Simulation summary

With r2SCAN+rVV10, we obtain for Cs2Co2PtSe4 (Fmmm) a density of 6.16 g/cm³, an energy above competing phases of 58 meV/atom and a cohesive energy of 3.88 eV/atom.
Calculations on double perovskite Cs2BiCuCl6 (gap: HSE06, wavelength: 589, thickness: 500) with r2SCAN+rVV10 with independent particles and HSE06's gap, at 589 nm yield a refractive index at 589 nm, if that lies below the direct gap of 2.28 and a birefringence at 589 nm, if that lies below the direct gap of 0.000.
With DFT (r2SCAN), we obtain for PaIrSe4 (P2/m) an energy of formation of -1.05 eV per atom.
Calculations on LaThS3 (R3c) with r2SCAN+rVV10 yield an energy of formation of -2.22 eV per atom.
With DFT (r2SCAN), we obtain for AcAlSi2 (P-3m1) a calculated band gap of 0.00 eV.
With DFT (r2SCAN), we obtain for Ca3Fe2Si3O12 (Ia-3d) a largest atomic moment of 3.99 μB, a magnetisation of 0.00 T and a lead of parallel spins over the best other order of -10 meV per magnetic atom.
With r2SCAN+U+rVV10, we obtain for FeTiF8 (Pmn2_1) an energy of formation of -2.81 eV per atom.
As measured, Ca2CdP2 (Cmc21) has an optical gap of 1.98 eV (at an unstated temperature, by optical measurements). With DFT (r2SCAN), we obtain for Ca2CdP2 (Cmc2_1) a calculated band gap of 1.62 eV.
Experiment gives UCu2Si2 (I4/mmm) a saturation moment per atom of 0.35 μB (single crystal, 2 K, magnetisation). With DFT (r2SCAN), we obtain for UCu2Si2 (I4/mmm) a net moment of 0.00 μB per atom.
Calculations on Rb2SbBrCl4 (I4mm) with r2SCAN+rVV10 yield an energy of formation of -1.64 eV per atom.
Calculations on WFeB (P-62m) with DFT-PBE yield an energy of formation of -0.36 eV per atom.
Calculations on LuPtIn (Pnma) with DFT (r2SCAN) yield a density of 12.81 g/cm³, an energy above competing phases of 27 meV/atom, a cohesive energy of 5.19 eV/atom and a states at Fermi level of 0.44 per eV per atom.